Computed values

Calculations on In2AsP (I-42d) with r2SCAN+rVV10 yield a gap slope with pressure of 87.2 meV/GPa, a calculated gap slope with log volume of -5.70 eV, a calculated least direct gap slope with log volume of -5.70 eV and a hydrostatic bulk modulus of 65.3 GPa.
With r2SCAN, we obtain for ZnSrOSe (P6_3mc, No. 186) a gap slope with pressure of 66.7 meV/GPa, a calculated gap slope with log volume of -4.12 eV, a calculated least direct gap slope with log volume of -4.12 eV and a hydrostatic bulk modulus of 61.8 GPa.
With r2SCAN, we obtain for Ti3Mn2S8 (C2/m, No. 12) a gap slope with pressure of -5.8 meV/GPa, a calculated gap slope with log volume of 0.29 eV, a calculated least direct gap slope with log volume of 0.61 eV, a log moment slope with log volume of 0.28 and a hydrostatic bulk modulus of 50.2 GPa.
Calculations on Bi2CoO7S (Pbcm, No. 57) with r2SCAN+U+rVV10 yield a gap slope with pressure of 2.0 meV/GPa, a calculated gap slope with log volume of -0.14 eV, a calculated least direct gap slope with log volume of -0.14 eV, a log moment slope with log volume of 0.04 and a hydrostatic bulk modulus of 66.3 GPa.
Calculations on TiVRhAl (F-43m) with r2SCAN yield a gap slope with pressure of -7.4 meV/GPa, a calculated gap slope with log volume of 1.28 eV, a calculated least direct gap slope with log volume of -0.76 eV, a log moment slope with log volume of 0.30 and a hydrostatic bulk modulus of 173 GPa.
With r2SCAN, we obtain for Au2BaF8 (I422, No. 97) a gap slope with pressure of -22.4 meV/GPa, a calculated gap slope with log volume of 0.58 eV, a calculated least direct gap slope with log volume of 0.38 eV and a hydrostatic bulk modulus of 25.7 GPa.
With r2SCAN+U, we obtain for Ba2CaCuV2F14 (C2/c) a gap slope with pressure of 20.4 meV/GPa, a calculated gap slope with log volume of -1.16 eV, a calculated least direct gap slope with log volume of -1.16 eV, a log moment slope with log volume of 0.01 and a hydrostatic bulk modulus of 57.0 GPa.
Calculations on SiB3 (Imma) with r2SCAN yield a gap slope with pressure of -15.1 meV/GPa, a calculated gap slope with log volume of 2.45 eV, a calculated least direct gap slope with log volume of 2.33 eV and a hydrostatic bulk modulus of 163 GPa.
With r2SCAN, we obtain for ZnYSbO (P4/nmm, No. 129) a gap slope with pressure of 19.1 meV/GPa, a calculated gap slope with log volume of -1.39 eV, a calculated least direct gap slope with log volume of -0.67 eV and a hydrostatic bulk modulus of 72.6 GPa.
With r2SCAN+U, we obtain for FeLi3O4 (P2/c, No. 13) a gap slope with pressure of 12.6 meV/GPa, a calculated gap slope with log volume of -1.29 eV, a calculated least direct gap slope with log volume of -1.39 eV, a log moment slope with log volume of 0.35 and a hydrostatic bulk modulus of 103 GPa.
With r2SCAN, we obtain for CuSbAsO6 (C2/c) a gap slope with pressure of -30.3 meV/GPa, a calculated gap slope with log volume of 3.22 eV, a calculated least direct gap slope with log volume of 3.44 eV, a log moment slope with log volume of 0.00 and a hydrostatic bulk modulus of 106 GPa.
With r2SCAN, we obtain for Sc2Sr3TeO9 (P-3m1, No. 164) a gap slope with pressure of 54.4 meV/GPa, a calculated gap slope with log volume of -7.96 eV, a calculated least direct gap slope with log volume of -7.86 eV and a hydrostatic bulk modulus of 146 GPa.
With r2SCAN+U, we obtain for MgFeO5P (Cc, No. 9) a gap slope with pressure of -9.8 meV/GPa, a calculated gap slope with log volume of 1.16 eV, a calculated least direct gap slope with log volume of 1.28 eV, a log moment slope with log volume of 0.06 and a hydrostatic bulk modulus of 118 GPa.
Calculations on AlCd2AgO4 (I-42m, No. 121) with r2SCAN yield a gap slope with pressure of 5.8 meV/GPa, a calculated gap slope with log volume of -0.63 eV, a calculated least direct gap slope with log volume of -1.16 eV and a hydrostatic bulk modulus of 108 GPa.
With r2SCAN+rVV10, we obtain for AgTlI2 (I4/mcm, No. 140) a gap slope with pressure of -110 meV/GPa, a calculated gap slope with log volume of 2.71 eV, a calculated least direct gap slope with log volume of 2.71 eV and a hydrostatic bulk modulus of 24.7 GPa.
With r2SCAN, we obtain for AgRhS2O8 (C2/m, No. 12) a gap slope with pressure of 7.3 meV/GPa, a calculated gap slope with log volume of -0.34 eV, a calculated least direct gap slope with log volume of -0.27 eV and a hydrostatic bulk modulus of 45.7 GPa.
With r2SCAN+rVV10, we obtain for C13H14Co (Pc, No. 7) a gap slope with pressure of -14.0 meV/GPa, a calculated gap slope with log volume of 0.18 eV, a calculated least direct gap slope with log volume of 0.18 eV and a hydrostatic bulk modulus of 12.9 GPa.
Calculations on Mn2BaSi2O7 (C2/c, No. 15) with r2SCAN+U yield a gap slope with pressure of 9.9 meV/GPa, a calculated gap slope with log volume of -0.65 eV, a calculated least direct gap slope with log volume of -1.39 eV, a log moment slope with log volume of 0.04 and a hydrostatic bulk modulus of 65.3 GPa.
With r2SCAN+U, we obtain for NiCoCrO4 (P4122) a gap slope with pressure of -10.0 meV/GPa, a calculated gap slope with log volume of 2.04 eV, a calculated least direct gap slope with log volume of 2.16 eV, a log moment slope with log volume of 0.29 and a hydrostatic bulk modulus of 205 GPa.
Calculations on SrGeO3 (P-1) with r2SCAN yield a gap slope with pressure of 33.1 meV/GPa, a calculated gap slope with log volume of -2.37 eV, a calculated least direct gap slope with log volume of -2.37 eV and a hydrostatic bulk modulus of 71.5 GPa. Experimentally, SrGeO3 (Pm-3m) has a bulk modulus of 203 GPa (powder, synchrotron X-ray diffraction at 22-55 GPa).
With r2SCAN+U, we obtain for RuFeO4 (P2_1/c, No. 14) a gap slope with pressure of -17.9 meV/GPa, a calculated gap slope with log volume of 3.78 eV, a calculated least direct gap slope with log volume of 5.00 eV, a log moment slope with log volume of 0.51 and a hydrostatic bulk modulus of 210 GPa.
With r2SCAN+rVV10, we obtain for C14H26Cu2N4O10 (P-1, No. 2) a gap slope with pressure of -224 meV/GPa, a calculated gap slope with log volume of 4.03 eV, a calculated least direct gap slope with log volume of 4.01 eV and a hydrostatic bulk modulus of 18.0 GPa.
Calculations on BiSr4AsO (I4mm, No. 107) with r2SCAN+rVV10 yield a gap slope with pressure of -28.5 meV/GPa, a calculated gap slope with log volume of 1.27 eV, a calculated least direct gap slope with log volume of 1.34 eV and a hydrostatic bulk modulus of 44.5 GPa.
With r2SCAN, we obtain for SrScO(BO3) (Pnma) a gap slope with pressure of 28.6 meV/GPa, a calculated gap slope with log volume of -3.37 eV, a calculated least direct gap slope with log volume of -3.37 eV and a hydrostatic bulk modulus of 118 GPa.